* SrGa2B2N in I4/mmm: r2SCAN formation energy -0.41 eV per atom
* Rh (rhodium) in I4/mmm: HSE06 calculated Eg 0.00 eV; vs measured: Rh (Fm-3m): band gap = 0 eV (a metal, no gap)
* NbIr3 in Pm-3m, +0.75% (001) biaxial strain: SevenNet-l3i5 (machine-learned potential) (remark: without LO-TO splitting) top zone-centre optical mode 176 cm⁻¹
* EuOH in R-3m, -4.5% biaxial strain in (0001), no Poisson relaxation: HSE06 highest spin magnetic moment among all atomic sites 5.925 Bohr magnetons
* full-Heusler Co2FeAl: PBEsol V/N 11.1 Å³ per atom
* SrSnTe2 in R-3m: PBEsol minimum optical phonon frequency ω_min at the Γ point (imaginary modes negative) 62.94 cm⁻¹
* Pd3Au in I4/mmm, at a pressure of 2 GPa: r²SCAN+SOC V/N 15.3 Å³ per atom
* RbHgAlF6 in P312: PBEsol formation energy -2.71 eV per atom
* TaNb2W3 in Amm2: PBEsol shear sound speed (polycrystalline) 2.437 km s⁻¹, Debye temperature (elastic) 320.2 K
* Cu3AsS4 in P-43m, +3% biaxial strain in the (111) plane, other dimensions held: optB86b-vdW DOS within ~0.2 eV of EF 0.418 states/eV per atom
* LaRu2Sb2 in I4/mmm: HSE06 single-crystal elastic constant C33 188.9 GPa, single-crystal elastic constant C44 65.19 GPa, νH 0.273, longitudinal acoustic velocity (polycrystalline average) 4.888 km s⁻¹, shear sound speed (polycrystalline) 2.730 km s⁻¹, Debye temperature (elastic) 324.9 K
* Cu2CdSnTe4 in I-42m: revPBE0 calculated minimum direct band gap 1.378 eV
* chalcopyrite magnesium silicon arsenide in I-42d, at a pressure of 2 GPa: B1WC calculated Eg 1.81 eV; vs measured: MgSiAs2 (I-42d) at ambient pressure: band gap = 1.83 eV
* Mg3Au2Ag in P4/mmm, in the Mg3Ir2Ag lattice: LDA (VWN) DOS within ~0.2 eV of EF 0.254 states/eV per atom
* ZnCN2 (zinc cyanamide) in I-42d: r2SCAN V/N 13.1 Å³ per atom; vs measured: volume = 13.16 Å³/atom (293 K, diffraction)
* Fr2GeCl4 in I4/mmm: HSE06 calculated Eg 2.40 eV
* ordered PtS0.75Se0.75Te0.5 in P3m1, in the Hf4S3Se3Te2 lattice: HSE06 (remark: doubtful: the gap is so narrow that the bands may be crossed or inverted) calculated Eg 0.05 eV
* CePdBi in P63/mmc: r2SCAN minimum optical phonon frequency ω_min at the Γ point (imaginary modes negative) -61.63 cm⁻¹
* orthorhombic lanthanum gallate, [001], [010] shear strain component = +4.5%: HSE06 (remark: without LO-TO splitting) top zone-centre optical mode 710 cm⁻¹
* BaPbF6 (barium hexafluoroplumbate) in R-3m, in the BaSnF6 lattice: HSE06 calculated minimum direct band gap 5.408 eV
* AuIn5S4Se4 in P-42m: HSE06 calculated Eg 0.93 eV
* KMgCuS2 in P2/c, [001], [010] shear strain component = +3%: r2SCAN strain energy 1.101 meV per atom, tangential stress 0.498 GPa
* ordered BaAgBiSe0.5S2.5 in Pm: HSE06 calculated Eg 1.92 eV
* Rh2PdSn in I4/mmm: r²SCAN+D3(BJ) formation energy -0.32 eV per atom